Q: What does RPBE give for orthorhombic Hf1 O4 Ti1 (Pnc2)?
A: The calculated band gap is 3.09 eV.
When Hf1 O4 Ti1 (orthorhombic, Pbcn) is measured, the optical gap is 3.42 eV (film, annealed, indirect allowed transition, XPS Hf:Ti 0.38:0.62, optical absorption).

Task: estimate the PBE result for orthorhombic Ca4 Co4 Ge1 Si2 (Cmcm).
Answer: volume 19.2 Å³/atom

Task: estimate the PET-OMat-S (machine-learned potential) result for CSi5N8 (I-4) (-0.5% uniaxial strain along [001]).
Answer: energy relative to the unstrained cell 0.229 meV/atom and uniaxial stress, positive in tension -1.650 GPa

Task: estimate the rev-vdW-DF2 result for trigonal S1 Se1 W1 (P3̄m1).
Answer: formation energy -0.74 eV/atom

Q: What does PBE give for hexagonal Hf5 Ta1 (P6̄2m) (at the lattice parameters of ScHf₅)?
A: The density of states within about 0.2 eV of the Fermi level is 1.160 states/eV per atom.

Task: estimate the PBE result for monoclinic Al1 As2 Ga3 P2 (Cm) (-1.5% [001] uniaxial strain).
Answer: lattice constant a 13.22 Å, lattice constant b 3.995 Å, lattice constant c 6.782 Å, density 4.221 g/cm³, mean distance to the nearest neighbour 2.403 Å and shortest distance from Al to its first shell of neighbours 2.387 Å

Q: What does LDA give for SnPtS4 (P2/m)?
A: The calculated smallest direct gap is 0.967 eV.

Task: estimate the SevenNet-0+D3(BJ) (machine-learned potential) result for tetragonal O2 Sn1 Zn1 (P4mm) (remark: doubtful: it relaxed to a cell whose proportions differ from the given one's by over 8%; without LO-TO splitting).
Answer: highest zone-center phonon 472 cm-1

Q: What does LDA give for monoclinic Nb1 Si6 W2 (C2/m)?
A: The density of states within about 0.2 eV of the Fermi level is 0.261 states/eV per atom.

Task: estimate the GFN1-xTB (tight binding) result for zinc-blende AlAs (F4̄3m) (at the lattice parameters of GaAs) (remark: without LO-TO splitting).
Answer: highest zone-center phonon 278 cm-1
Experiment gives unstrained AlAs (zinc blende, F-43m) a highest zone-centre phonon of 363 cm⁻¹ (Raman).

Task: estimate the MEAM (force field) result for orthorhombic Ni7 Pd1 (Pmmm) ((001) in-plane biaxial strain of +1.5%, no out-of-plane cell relaxation).
Answer: energy relative to the unstrained cell 6.622 meV/atom and mean in-plane stress, positive in tension 5.916 GPa

Q: What does LDA give for monoclinic Br6 Pb1 Rb2 Sr1 (P2₁/c) (-3.6% [100] uniaxial strain)?
A: The electron effective mass is 0.36 m_e.